{"compound": "NaFeO3", "space_group": "R-3, No. 148", "method": "PBEsol+SOC", "magnetic moment [μB per atom]": 0.0}
{"compound": "VNi2Sn", "space_group": "Fm-3m, No. 225", "system": "fixed NbNi2Sn cell", "method": "DFT (PBEsol)", "magnetic moment [μB per atom]": 0.2}
{"compound": "MnInNO", "space_group": "Pmc21, No. 26", "system": "fixed MgInNO cell", "method": "TASK", "magnetic moment [μB per atom]": 1.2}
{"compound": "YMn2Sn2", "space_group": "I4/mmm, No. 139", "system": "fixed YMn2Ge2 cell", "method": "hybrid DFT (HSE06)", "magnetic moment [μB per atom]": 1.6}
{"compound": "L21 FeCo2Ge", "system": "ε_[111] = +0.8%, uniaxial", "method": "DFT-LDA", "magnetic moment [μB per atom]": 1.3, "lab value": "unstrained FeCo2Ge (Fm-3m): saturation moment per atom 1.525 μB (polycrystal, magnetometry)"}
{"compound": "CoNi2Ga", "space_group": "P4/mmm", "system": "-1% uniaxial strain along [001]", "method": "DFT (r2SCAN)", "magnetic moment [μB per atom]": 0.5}
{"compound": "Ta2MnVPt4", "space_group": "Cmmm, No. 65", "method": "hybrid DFT (HSE06)", "magnetic moment [μB per atom]": 0.5}
{"compound": "Sr2RuAlO6", "space_group": "Fm-3m, No. 225", "system": "(001) biaxial strain, ε = +1.5%", "method": "LDA (VWN)", "remark": "not the ground state", "magnetic moment [μB per atom]": 0.2}
{"compound": "alpha-oxygen", "method": "BLYP+D3", "magnetic moment [μB per atom]": 1.0}
{"compound": "PtNi4", "space_group": "I4/m, No. 87", "system": "ε_[110] = -4.5%, uniaxial", "method": "BLYP", "magnetic moment [μB per atom]": 0.6}
{"compound": "ScTiCo4Al2", "space_group": "P4/mmm", "method": "DFT (r2SCAN)", "magnetic moment [μB per atom]": 0.1}
{"compound": "Y2TiInN", "space_group": "P4/mmm", "method": "DFT (PBEsol)", "magnetic moment [μB per atom]": 0.2}
{"compound": "Fe3Co4Ge", "space_group": "P4/mmm, No. 123", "system": "at p = 8 GPa", "method": "DFT-LDA", "magnetic moment [μB per atom]": 1.7}
{"compound": "B2 MnPd", "system": "(110) biaxial strain, ε = +2%", "method": "DFT (PBEsol)", "remark": "not the ground state", "magnetic moment [μB per atom]": 2.2}
{"compound": "Ag2CdVTe4", "space_group": "I-42m, No. 121", "system": "ε_[001] = -0.5%, uniaxial", "method": "HISS", "remark": "doubtful: it relaxed to a cell whose proportions differ from the given one's by over 8%", "magnetic moment [μB per atom]": 0.1}
{"compound": "TiRuAl2", "space_group": "Fm-3m", "system": "on the lattice of TiAgAl2", "method": "PBEsol+SOC", "magnetic moment [μB per atom]": 0.1}